Computed values

Q: What does LDA give for AlB2-type ScB2 (P6/mmm) (-0.8% biaxial strain in the (0001) plane)?
A: The volume is 9.5 Å³/atom.
When unstrained ScB2 (P6/mmm) is measured, the volume is 10.08 Å³/atom (diffraction).

Task: estimate the rev-vdW-DF2 result for O1-nickel dioxide (P-3m1, trigonal).
Answer: volume 9.8 Å³/atom

Task: estimate the r2SCAN result for rhombohedral Mo2GeSn (R-3m, rhombohedral).
Answer: volume 22.0 Å³/atom

Task: estimate the PET-OMat-S (machine-learned potential) result for rhombohedral Ca2Pd3Si (R-3m, rhombohedral).
Answer: volume 18.6 Å³/atom

Q: What does MACE-MPA-0 (machine-learned potential) give for KLaTi2O6 (C2/m) (+2% uniaxial strain along [010])?
A: The volume is 17.4 Å³/atom.

Q: What does LDA give for Ga2Al2N3P (P3m1) (-0.8% biaxial strain in the (0001) plane)?
A: The volume is 12.4 Å³/atom.

Q: What does EAM (force field) give for full-Heusler TaFe2Al (under 8 GPa pressure)?
A: The volume is 12.9 Å³/atom.

Task: estimate the r2SCAN result for hexagonal La2O3 (P-3m1).
Answer: volume 16.4 Å³/atom
Measurements on La2O3 (Ia-3) find a volume of 18.62 Å³/atom (diffraction).